Simulation summary

At the PET-OMat-S (machine-learned potential) level, CaCo2Pb2 [I4/mmm] shows a cell volume per atom of 22.1 A^3/atom.
At the MACE-MPA-0 (machine-learned potential) level, ZrV2Ti3Ge2Si [Amm2] shows a cell volume per atom of 16.1 A^3/atom.
At the r²SCAN level, Cd4HgSe2Te3 [R3m] shows a cell volume per atom of 32.7 A^3/atom.
At the r²SCAN level, Zr3O [R32] shows a cell volume per atom of 18.0 A^3/atom. In experiments on Zr3O (R-3c), the volume is 17.83 Å³/atom (diffraction).
At the MACE-MPA-0 (machine-learned potential) level, TiVS2 [P-3m1] shows a cell volume per atom of 14.2 A^3/atom.
At the SevenNet-l3i5+D3(BJ) (machine-learned potential) level, C2F6Hg2O6S2 [P-1] (at p = 1.5 GPa) shows a cell volume per atom of 13.7 A^3/atom. In the lab, C2F6Hg2O6S2 (P-1) at ambient pressure shows a volume of 15.53 Å³/atom (diffraction).
At the r²SCAN level, V4MoSi3 [I4/mcm] shows a cell volume per atom of 13.3 A^3/atom.
According to GGA-PBEsol, Cs5KP2 [P-6m2] has a cell volume per atom of 41.8 A^3/atom.
According to HSE06+D3, urea (CH4N2O) (at p = 2 GPa) has a cell volume per atom of 8.1 A^3/atom. As measured, CH4N2O (P-421m) at ambient pressure has a volume of 9.17 Å³/atom (148 K, diffraction).
At the EAM (force field) level, NiPtAu2Ag4 [Pm] (+3% (001) biaxial strain) shows a cell volume per atom of 16.4 A^3/atom.
At the r²SCAN level, In2Al5P5Sb2 [R3m] (uniaxial strain ε = -1.5% along [11-20]) shows a cell volume per atom of 24.2 A^3/atom.
According to GGA-PBEsol, ScAsRu2O6 [C2/m] has a cell volume per atom of 10.9 A^3/atom.
At the GGA-PBEsol level, KFeF6 [R-3] shows a cell volume per atom of 13.9 A^3/atom.
At the r²SCAN level, SrCaFeGeO6 [P4/nmm] shows a cell volume per atom of 10.9 A^3/atom.
At the PET-OMAD-S (machine-learned potential) level, BaSrTi2O6 [P4mm] shows a cell volume per atom of 12.2 A^3/atom.
According to SG4, BeMg3S2Te2 [R3m] has a cell volume per atom of 24.8 A^3/atom.